beta-PbO, at 4 gigapascals by r²SCAN+rVV10 → cell length a 5.639 Å, b lattice parameter 5.254 Å, c-axis lattice parameter 4.694 Å, mass per unit volume 10.66 g/cm³, average nearest-neighbour interatomic distance 2.227 Å, shortest Pb–X distance (X in the first shell) 2.227 Å; vs observed: PbO (Pbcm): a = 5.876 Å (diffraction, on the paper's own axes); PbO (massicot, Pbcm) at ambient pressure: density = 9.641 g/cm³ (300 K, X-ray cell volume)
C6H5FN2 (#2), at 4.5 gigapascals by r²SCAN+D3(BJ) → cell length a 5.521 Å, b lattice parameter 6.437 Å, c-axis lattice parameter 7.569 Å, mass per unit volume 1.791 g/cm³, average nearest-neighbour interatomic distance 1.125 Å, shortest N–X distance (X in the first shell) 1.151 Å
Fe3Co3Pd4 (P3m1) by DFT (r2SCAN) → cell length a 2.672 Å, c-axis lattice parameter 21.14 Å, mass per unit volume 9.781 g/cm³, average nearest-neighbour interatomic distance 2.541 Å
Ag2CdSiSe4 (#121) by DFT (PBEsol) → cell length a 5.812 Å, c-axis lattice parameter 11.85 Å, mass per unit volume 5.579 g/cm³, average nearest-neighbour interatomic distance 2.421 Å